According to G₀W₀@r²SCAN, with spin-orbit coupling where it matters, averaged at 300 K, over all directions, monoclinic Li2O3Ti has a G0W0 avg. electron mass m* of 2.12 mₑ.
According to r2SCAN meta-GGA, Hg3Pr7 (P63mc, hexagonal) has an enthalpy of formation of -0.33 eV atom⁻¹.
At the r²SCAN+rVV10 level, BeTe2Zn (I-42d, tetragonal) (temperature: 300) shows a κ_L,c(300 K) from DFT (r2SCAN) + phonon BTE of 15.89 W/m·K.
At the r2SCAN meta-GGA level, LaNi2ScSi2 (P-3m1, trigonal) shows an enthalpy of formation of -0.84 eV atom⁻¹.
At the r2SCAN meta-GGA level, Cd2In3Li3 (R3m, rhombohedral) shows an average volume per atom of 20.5 Å³ per atom.
According to DFT-LDA, Ir2Mg3Y4(100) (P2/m, monoclinic) has a work function of 3.08 eV.
According to r2SCAN meta-GGA, the (20-1) surface of La2IrCu (P21/m) has an E_surf of 0.79 J/m².
At the r2SCAN meta-GGA level, the (100) surface of sulvanite Cu3VS4 (P-43m) shows an E_surf of 0.57 J/m².
At the r²SCAN+rVV10 level, Pb(HCO2)2 (P212121) shows an enthalpy of formation of -1.07 eV atom⁻¹.
At the r²SCAN+U level, infinite-layer SrCuO2 (P4/mmm) shows an enthalpy of formation of -1.98 eV atom⁻¹.
At the r²SCAN, without spin-orbit coupling, over all directions level, zinc-blende CdSe (F-43m, cubic) shows a conduction-band effective mass of 0.10 mₑ. Experimentally, CdSe (F-43m) has an electron mass of 0.119 m_e (film, doped, 10.5 nm, 4.2 K, cyclotron resonance).
According to r2SCAN meta-GGA, Al8Si (I4/mmm, tetragonal) has an enthalpy of formation of 0.06 eV atom⁻¹.